DFT results

copper tin arsenide CuSnAs₂ (space group Pmn2₁) by r²SCAN → formation energy from the elements 0.00 eV/atom
La3AuGe2 (space group Pnma) by r²SCAN → formation energy from the elements -0.90 eV/atom
MgNiZn4 (space group Pmma) by r²SCAN → formation energy from the elements -0.12 eV/atom
YScIr2 (space group Fm-3m) by r²SCAN → formation energy from the elements -0.93 eV/atom
Pa₆PS₅ (space group C2/m) by r²SCAN → formation energy from the elements -1.70 eV/atom
strontium lanthanum aluminum oxide Sr₂LaAl₂O₇ (space group I4/mmm) by r²SCAN → formation energy from the elements -3.21 eV/atom
potassium iridium silicide KIrSi (space group P4/nmm) by r²SCAN+rVV10 → formation energy from the elements -0.48 eV/atom
K5AuAs2 (space group P63/mmc) by r²SCAN+rVV10 → formation energy from the elements -0.55 eV/atom
C₁₉H₁₅F₃N₂ (space group P1̄) by r²SCAN+rVV10 → formation energy from the elements -0.15 eV/atom
MgZrIr₂ intermetallic (space group P4/mmm) by r²SCAN → formation energy from the elements -0.80 eV/atom
Sm3Ir4Sn13 (space group Pm-3n) by r²SCAN → formation energy from the elements -0.51 eV/atom
Sc3Ni4Sn2Si2 (space group Immm) by r²SCAN → formation energy from the elements -0.69 eV/atom
BaNiGa₄ intermetallic (space group Pmma) by r²SCAN → formation energy from the elements -0.43 eV/atom
V₄Rh₂Pt₃ intermetallic (space group C2/m) by r²SCAN → formation energy from the elements -0.48 eV/atom
LaNi₂ intermetallic (space group C2/m) by r²SCAN → formation energy from the elements -0.24 eV/atom; vs expt.: LaNi2 (phase not stated): formation enthalpy = -59.9 kJ/mol
lanthanum indium germanide La₂In₅Ge (space group Pbam) by r²SCAN → formation energy from the elements -0.56 eV/atom
silver gold bromide AgAuBr₃ (space group P1̄) by r²SCAN+rVV10 → formation energy from the elements -0.21 eV/atom
barium cerium bromide BaCeBr₆ (space group Cc) by r²SCAN+rVV10 → formation energy from the elements -2.00 eV/atom
dyscrasite (Ag₃Sb) (space group Pmm2) by r²SCAN → formation energy from the elements 0.12 eV/atom; vs expt.: formation enthalpy = -0.5199 kJ/mol, or -0.001347 eV/atom (powder, EMF)
SnBa₃Ge₂O₈ (space group P3̄m1) by r²SCAN → formation energy from the elements -2.34 eV/atom
lead cadmium bromide Pb₂CdBr₆ (space group P3̄) by r²SCAN+rVV10 → formation energy from the elements -1.02 eV/atom
ZnSb (space group P21/c) by r²SCAN+rVV10 → formation energy from the elements -0.05 eV/atom; vs expt.: ZnSb (rhombic, Pbca): formation enthalpy = -19 kJ/mol (298 K)
La2Rh2Ir5 (space group R-3m) by r²SCAN → formation energy from the elements -0.54 eV/atom
C₁₂H₈BrClN₂O₄ (space group P1̄) by r²SCAN+rVV10 → formation energy from the elements -0.18 eV/atom
CsN₂H₅ (space group Pnma) by r²SCAN → formation energy from the elements -0.38 eV/atom
NiRh2Al4 (space group R-3m) by r²SCAN → formation energy from the elements -0.87 eV/atom
La5Pt2Bi (space group I4/mcm) by r²SCAN → formation energy from the elements -0.99 eV/atom
ScNi₂Zn₄ intermetallic (space group I4/mmm) by r²SCAN → formation energy from the elements -0.29 eV/atom
SrMg2Ir2 (space group I4/mmm) by r²SCAN → formation energy from the elements -0.29 eV/atom
Tl₅LaPo₄ (space group C2/m) by r²SCAN+rVV10 → formation energy from the elements -0.54 eV/atom
Rb₆O₂BrCl (space group Cmmm) by r²SCAN+rVV10 → formation energy from the elements -1.51 eV/atom
PdSb₂O₄ (space group P4/ncc) by r²SCAN → formation energy from the elements -1.16 eV/atom